DFT results

AgAu3 (Pm-3m) / PBE / volume 18.0 Å³/atom
ordered In0.5Al0.5Sb (P-4m2) / PBEsol / volume 31.8 Å³/atom
ordered Cd0.75Zn0.25Te (P-43m) / PBEsol / volume 32.9 Å³/atom
ordered K1.5Na0.5SeO3 (P-3) / r²SCAN+D3(BJ) / volume 16.6 Å³/atom
PbVSe3 (P63/mmc) / PBE / volume 23.4 Å³/atom
TiReSi (P-62m) / SevenNet-0 (machine-learned potential) / volume 14.5 Å³/atom
In2ScAlN4 (Cm) / PBEsol / volume 13.8 Å³/atom
Ag2CuSn (Pmn21) / PET-OMat-S (machine-learned potential) / volume 17.8 Å³/atom
WTiN2 (P-3m1) / PBE / volume 9.9 Å³/atom
NaH3SeO5 (Cc) / r2SCAN / volume 11.5 Å³/atom
alpha-LiAlO2 (R-3m) / rigid-ion Morse (force field) / volume 7.9 Å³/atom; vs lab value: LiAlO2 (P41212): volume = 10.43 Å³/atom (345 K, diffraction)
3R-MoS2 (R3m) / PBE+D3(BJ) / volume 17.2 Å³/atom; vs lab value: volume = 17.73 Å³/atom (diffraction)
HgZnSe2 (R3m) / PBE / volume 27.0 Å³/atom
Cd2Zn3O5 (Cm) / MACE-MPA-0 (machine-learned potential) / volume 14.0 Å³/atom
galena (PbS) (Fm-3m) / PBEsol / volume 25.7 Å³/atom; vs lab value: volume = 25.91 Å³/atom (150 K, diffraction)
Mg3Zn3SSe5 (Cm) / PET-MAD-S 1.6 (machine-learned potential) / volume 23.9 Å³/atom
HfTa2C3 (I4/mmm) / PET-OMAD-S (machine-learned potential) / volume 11.3 Å³/atom
ordered Cd0.5Hg0.5Te0.25Se0.75 (P3m1) / PBEsol / volume 30.1 Å³/atom
monoclinic NaOH (P21/m) / SevenNet-l3i5 (machine-learned potential) (remark: doubtful) / volume 11.3 Å³/atom; vs lab value: volume = 10.98 Å³/atom (diffraction)
Al5P4Sb (Imm2) / GFN1-xTB (tight binding) / volume 21.9 Å³/atom
LiLaGa6 (P4/mmm) / r2SCAN / volume 19.0 Å³/atom
MoPt2 (Immm) / PET-OMat-S (machine-learned potential) / volume 15.4 Å³/atom; vs lab value: volume = 15.06 Å³/atom (diffraction)
beta-Ga2Se3 (Cc) / MACE-MPA-0 (machine-learned potential) / volume 26.2 Å³/atom; vs lab value: volume = 24.56 Å³/atom (diffraction)
In3PAsSb (Imm2) / PBE / volume 30.7 Å³/atom
NiPt (R-3m) / PET-OMat-S (machine-learned potential) / volume 13.5 Å³/atom
ordered AlTe0.5Se0.5 (P-6m2) / PBE+D3(BJ) / volume 27.4 Å³/atom
InGa2Al3As2P4 (Cm) / r2SCAN / volume 22.1 Å³/atom
HfWFe4 (P63mc) / PET-OMat-S (machine-learned potential) / volume 13.0 Å³/atom
InGaAl2SiO8 (Cm) / SevenNet-0 (machine-learned potential) / volume 10.8 Å³/atom
NaAlGe (P4/nmm) / PET-OMat-S (machine-learned potential) / volume 21.8 Å³/atom; vs lab value: volume = 21.46 Å³/atom (diffraction)
SrTa2NbC6 (Cm) / PBE / volume 12.6 Å³/atom
HfNiPb (F-43m) / PBE / volume 19.9 Å³/atom